ReB4 (P63/mmc): theory against experiment

Lattice constant c
- experiment: 10.815 Å (hexagonal, puckered boron layers linked by B2 dumbbells, 300 K, synchrotron powder XRD)
- calculated, r2SCAN+rVV10: 10.78 Å
- calculated, BEEF-vdW: 10.84 Å
- calculated, DFT (r2SCAN): 10.78 Å
- calculated, MS2: 10.8 Å
- calculated, DFT (PBEsol): 10.78 Å
- calculated, hybrid DFT (HSE06): 10.77 Å
- calculated, DFT (PBE): 10.83 Å
- calculated, DFT-LDA: 10.72 Å
- calculated, PBE0: 10.77 Å
- calculated, PBE+D3: 10.78 Å
- calculated, r2SCAN0: 10.74 Å
- calculated, rev-vdW-DF2: 10.82 Å
- calculated, revTPSS: 10.8 Å
- calculated, RPBE: 10.87 Å

Lattice constant a
- experiment: 2.93 Å (hexagonal, puckered boron layers linked by B2 dumbbells, 300 K, synchrotron powder XRD)
- calculated, r2SCAN+rVV10: 2.924 Å
- calculated, revTPSS: 2.908 Å
- calculated, DFT (PBE): 2.935 Å
- calculated, PBE0: 2.912 Å
- calculated, BEEF-vdW: 2.935 Å
- calculated, r2SCAN0: 2.909 Å
- calculated, HSEsol: 2.901 Å
- calculated, DFT (PBEsol): 2.915 Å
- calculated, DFT-LDA: 2.896 Å
- calculated, hybrid DFT (HSE06): 2.913 Å
- calculated, vdW-DF-cx: 2.928 Å
- calculated, r2SCAN+D3: 2.918 Å
- calculated, DFT (r2SCAN): 2.927 Å
- calculated, BLYP: 2.975 Å